formula  space group  theory  calculated VBM–CBM gap [eV]  observed
YOF  P-4, no. 81  HSE  6.64  YOF (R-3m): band gap 7.2 eV (powder)
Ga2As2H2ICl  R3m, no. 160  HSE06+D3  1.41  -
Hf7Te2S  R-3m, no. 166  r²SCAN  0.00  -
VBO4  P2/c  HSE  4.55  -
LiVMo2Se6  P63/mcm, no. 193  HSE  1.37  -
CsMnP  P4/nmm, no. 129  HSE  1.54  -
Li2Sn(OH)6·2H2O  P21/c, no. 14  r2SCAN+rVV10  5.02  -
C4H4BBr  P21212, no. 18  HSE  2.56  -